| crystal | symmetry | system | functional | remark | result | lab value |
|---|---|---|---|---|---|---|
| tetragonal KGaTe2 | #122 | - | HISS | - | calculated band gap Eg 2.56 eV | - |
| rhombohedral Cs2AuCl | #160 | - | RS-DDH | - | calculated band gap Eg 4.37 eV | - |
| Pt3Pd | I4/mmm | +3% biaxial strain in the (001) plane, other dimensions held | HSE06 | without LO-TO splitting | highest Γ-point phonon frequency 176 cm-1 | - |
| monoclinic TaNb2Mo3 | #10 | - | GGA-PBEsol | - | calculated band gap Eg 0.00 eV | - |
| monoclinic Ag2HgSnS2Se2 | #5 | - | HLE17 | - | mh* (harmonic average over directions) 0.300 m_0 | - |
| monoclinic Ta2S5 | #15 | - | r²SCAN+D3(BJ) | - | formation energy per atom -1.00 eV per atom | - |
| rhombohedral GaN | #160 | (0001) biaxial strain, ε = -0.8% | r²SCAN | - | atomic volume 11.2 A^3/atom | unstrained GaN (P63mc): volume 11.52 Å³/atom (diffraction) |
| tetragonal TaV3Pt4 | #139 | - | HISS | - | calculated band gap Eg 0.00 eV | - |